Within DFT-PBEsol, PbGe4O9 (C2) (+3.6% uniaxial strain along [100]) (remark: doubtful) is found to have a m_h* (harmonic average over directions) of 2.823 m₀.
Within EAM (force field), orthorhombic Ta5Al (Cmmm, orthorhombic) (remark: doubtful: it relaxed to a cell whose proportions differ from the given one's by over 8%) is found to have a volume of 18.2 A^3/atom.
tetragonal NpNi2Ge2 (P4/mmm, tetragonal) (uniaxial strain ∥ [001]: +1.5%) was studied in HSE12 (remark: doubtful: the result may owe much to the strain of another method's geometry), where its near-Fermi-level density of states (DOS, window half-width ≈ 0.4 eV) equals 0.513 states/eV per atom.
SrFeRhAs2 (F222) (I-4m2 order) was studied in DFT-HSE06, where its near-Fermi-level density of states (DOS, window half-width ≈ 0.4 eV) equals 0.302 states/eV per atom.
Within DFT-r2SCAN, orthorhombic C6H11NO2 (Pna21, orthorhombic) (pressurized to 8 GPa) (remark: doubtful) is found to have a m_h* (harmonic average over directions) of 1.577 m₀.
La2PbSnO6 (R3) was studied in SevenNet-0 (machine-learned potential) (remark: without LO-TO splitting), where its highest-frequency Γ mode without LO–TO splitting equals 526 cm^-1.
Within DFT-PBEsol, trigonal Pt2ZnGe2 (P-3m1, trigonal) (pressurized to 6 GPa) is found to have a near-Fermi-level density of states (DOS, window half-width ≈ 0.2 eV) of 0.420 states/eV per atom.
Within MACE-MPA-0 (machine-learned potential), trigonal Co3CuAl6 (P3m1, trigonal) is found to have a lowest optical-branch frequency at the BZ center (negative for an imaginary mode) of 102.6 cm^-1.
monoclinic C2H6Br2SSe (P21/c, monoclinic) (pressurized to 1 GPa) was studied in r²SCAN+D3(BJ), where its lattice parameter a equals 6.436 Å, its lattice constant b equals 6.842 Å, its unit cell dimension c equals 15.55 Å, its ρ equals 2.984 g/cm3, its average nearest-neighbor distance ⟨d_NN⟩ equals 1.495 Å and its shortest bond length from C to its first coordination sphere equals 1.084 Å. As measured, C2H6Br2SSe (P21/c) has a = 6.518, b = 6.895, c = 16.17 Å (single crystal, 100 K, single-crystal X-ray diffraction, on the paper's own axes).
rhombohedral Mg2YSbO6 (R3, rhombohedral) was studied in DFT-HSE06, where its E_f equals -2.64 eV/atom.
trigonal Zr4Mo2C3 (P3m1, trigonal) was studied in DFT-r2SCAN, where its near-Fermi-level density of states (DOS, window half-width ≈ 0.2 eV) equals 0.941 states/eV per atom.
triclinic C14H14Cl2N2OZn (P-1, triclinic) (pressurized to 1 GPa) was studied in r²SCANh, where its calculated direct band gap equals 2.518 eV.
tetragonal Co4Cu3 (I4/mmm, tetragonal) (uniaxial strain ∥ [100]: -2%) was studied in DFT-PBEsol, where its magnetic moment equals 0.86 μ_B/atom.
Within OFR2, WNi4 (I4/m) is found to have a near-Fermi-level density of states (DOS, window half-width ≈ 0.2 eV) of 0.921 states/eV per atom.
Within PBEsol+DMFT, trigonal MoSn3S4Se4 (P3m1, trigonal) is found to have a largest paramagnetic-state d-shell local moment at long times of 1.317 μB, a largest instantaneous d-shell magnetic moment of 2.199 μB and a quasi-particle mass in units of the bare band mass of 1.949.
L12 FePd3 (Pm-3m, cubic) was studied in DFT (LDA), where its near-Fermi-level density of states (DOS, window half-width ≈ 0.2 eV) equals 1.134 states/eV per atom, its spin polarization P close to the Fermi level equals -55.88 % and its largest local magnetic moment (spin contribution) equals 3.123 μB. When FePd3 (Pm-3m) is measured, the ordered moment is 2.73 μB (Cu3Au type, for Fe, 300 K, neutron diffraction and magnetization).
Within DD-r²SCANH, orthorhombic BaSeI (Immm, orthorhombic) is found to have a calculated direct band gap of 3.936 eV.
FeV2InN (P4/mmm) (spins parallel) was studied in DFT-PBEsol, where its magnetic moment equals 0.36 μ_B/atom.
tetragonal Ru4FeAl3 (P4/mmm, tetragonal) was studied in DFT-r2SCAN, where its near-Fermi-level density of states (DOS, window half-width ≈ 0.4 eV) equals 0.622 states/eV per atom and its largest local magnetic moment (spin contribution) equals 2.820 μB.
Within r²SCAN+D3(BJ)-ATM, triclinic C4H6N4O3S2 (P-1, triclinic) is found to have a volume of 10.6 A^3/atom. When it is measured, the volume is 10.81 Å³/atom (100 K, diffraction).
Within MACE-MPA-0 (machine-learned potential), monoclinic Mg2Ni10As3P (C2, monoclinic) is found to have a volume of 13.3 A^3/atom.
Within BEEF-vdW, YHfPt6 (Cmmm) (Cmmm order) is found to have a near-Fermi-level density of states (DOS, window half-width ≈ 0.4 eV) of 0.483 states/eV per atom.
Within DFT-r2SCAN, monoclinic Na7Ag5Sb4O16 (P2, monoclinic) is found to have a lattice parameter a of 6.803 Å, a lattice constant b of 6.986 Å, a unit cell dimension c of 8.801 Å, a ρ of 5.730 g/cm3, an average nearest-neighbor distance ⟨d_NN⟩ of 2.104 Å and a lattice angle β of the conventional cell of 90.06 deg.
Within DFT-PBEsol, Pd15AgSn4 (P4/mmm) is found to have a K_0 of 178 GPa.
Pd2CuSn (Pmmm) was studied in MS0 (remark: doubtful: it includes the strain energy of another functional's geometry), where its energy relative to the Pmma phase equals 3.13 meV/atom.
triclinic PN2Br5 (P1, triclinic) was studied in SCAN+rVV10 (remark: doubtful), where its m_h* (harmonic average over directions) equals 1.853 m₀.
Within PET-OMAD-S (machine-learned potential), tetragonal Ta5V3 (P4/mmm, tetragonal) is found to have a K_0 of 172 GPa.
orthorhombic Mn6B2Si (Immm, orthorhombic) (biaxially strained by -2.4% in the (100) plane) was studied in MACE-MPA-0 (machine-learned potential), where its volume equals 9.5 A^3/atom.
cubic InCr4NiSe8 (F-43m, cubic) was studied in DFT-r2SCAN, where its spin polarization P close to the Fermi level equals -67.90 % and its largest local magnetic moment (spin contribution) equals 3.072 μB.
cubic TiMnIrRu (P-43m, cubic) was studied in DFT-PBEsol, where its relative energy vs. F-43m ordering equals 11.04 meV/atom, its Poisson's ratio ν_H in the Hill approximation equals 0.308, its longitudinal wave velocity of the polycrystalline aggregate equals 5.581 km/s, its polycrystalline shear wave velocity equals 2.940 km/s and its θ_D from elastic constants equals 407.8 K.
Within mBEEF, orthorhombic Li3Ag2Cu (Amm2, orthorhombic) (biaxially strained by -3% in the (001) plane) is found to have a calculated bandgap of 0.00 eV.
Within SCAN+rVV10, trigonal SnSTe (P3m1, trigonal) is found to have an E_f of -0.18 eV/atom.